Calculated properties

A (100)-oriented slab of W4Mo (about 13 Å thick ({211} on the underlying cubic axes), with Co for the outermost W) was studied in PBE, where its density of states within about 0.2 eV of the Fermi energy equals 0.781 states/eV per atom.

Within PET-OMat-S+D3(BJ) (machine-learned potential), AlInGaSe2S in Cm, #8 is found to have a ΔE_f of -0.63 eV atom⁻¹.

Within PBE, TiRu2Al(110) surface in P4/mmm, #123 (4.3 Å film) is found to have a vacuum work function of 4.62 eV.

IrCu3Al5(010) surface in Imm2, #44 (6.5 Å film) was studied in PBEsol, where its avg. NN distance r_NN equals 2.522 angstrom, its slab thickness between the outermost nuclei equals 4.671 angstrom and its minimum nearest-neighbour distance equals 2.514 angstrom.

cesium tin bromide (CsSnBr3) in R-3m, #166 was studied in PBE, where its calculated band-gap energy equals 0.64 eV.

Within PBEsol, CdZnSiO4 in I212121, #24 is found to have an a-axis lattice constant of 6.704 angstrom, a b-axis lattice constant of 7.035 angstrom and a unit cell dimension c of 7.417 angstrom.

AlFeCoNi in I4/mmm, #139 was studied in EAM (force field), where its average volume per atom equals 12.2 Å³/atom.

Within vdW-DF-cx, a 2D slab of Hf3SSe2Te3 in Cm, #8 (1 layer) is found to have a calculated band-gap energy of 0.00 eV.

Cl substituting for S (3-fold site) in Mo6SnS8 in R-3 (1 in 16) was studied in PBEsol (remark: doubtful: it includes the strain energy of another functional's geometry), where its ΔE_sub equals -0.21 eV.

Within LDA, MgFe2O3 in I4/mmm is found to have a density of states within about 0.2 eV of the Fermi energy of 0.329 states/eV per atom, an electron spin polarization in an energy window around E_F of -99.27 % and a maximum spin magnetic moment on a single atom of 3.663 μ_B.

Ti2Sn(11-20) surface in P63/mmc, #194 (7.0 Å film) was studied in LDA, where its density of states within about 0.2 eV of the Fermi energy equals 1.319 states/eV per atom.

The (010) surface of YScInN3 in Imm2 (9.4 Å film) was studied in SevenNet-l3i5 (machine-learned potential), where its surface energy per unit area equals 0.80 J/m2.

Within PBEsol, TaNbCN in P3m1, #156 is found to have a density of states within about 0.2 eV of the Fermi energy of 0.397 states/eV per atom, a ⟨v_F⟩ of 4.625 10⁵ m/s, a shear modulus (VRH average) of 173.4 GPa, a VRH-averaged elastic modulus E of 444.0 GPa, a second-order elastic constant C11 of 611.1 GPa and a second-order elastic constant C12 of 207.6 GPa.

A neutral Ga interstitial in Ga2S2Se in Cc (30-atom cell, from the pure elements) was studied in PBEsol, where its formation enthalpy equals 1.73 eV.

Within PBE, SnGe2 in P3m1, #156 is found to have a density of states within about 0.4 eV of the Fermi energy of 0.099 states/eV per atom.

Within HSE06@PBE, CaBe2As2(11-20) surface in P-3m1, #164 (3.9 Å film) is found to have an electron affinity of 2.06 eV.

titanium disulfide (TiS2) in P-3m1, #164 was studied in LDA, where its average volume per atom equals 17.3 Å³/atom. When it is measured, the volume is 19.14 Å³/atom (diffraction).

Cs2HgO2 in I4/mmm was studied in HSE06@PBE, where its calculated minimum direct band gap equals 3.675 eV.

Substitutional Bi on the Te site in a sheet of Sb2Se2Te (1 in 7) was studied in PBE, where its vacuum work function equals 5.39 eV.

Within PET-OMat-S (machine-learned potential), Cd2Hg2ZnS5 in Imm2, #44 is found to have a bulk elastic modulus of 54 GPa.

Pb2SSe(110) surface in P4/mmm, #123 (12.0 Å film) was studied in PBEsol, where its ionization potential equals 4.42 eV.

Cl substituting for Se (site 2 of 8) in InGa5Al2Se8 in P3m1 (4.17% Cl) was studied in PBE+D3(BJ), where its calculated largest energy gap near the Fermi level equals 0.748 eV and its calculated energy gap between occupied and unoccupied states equals 0.000 eV.

The (110) surface of triiron silicide (Fe3Si) in Fm-3m, #225 (5.9 Å film) was studied in PBE, where its net spin moment equals 1.57 μ_B/atom.

Ga3PAsSb(11-20) surface in P3m1, #156 (6.1 Å film) was studied in PBEsol, where its ionization potential equals 5.00 eV.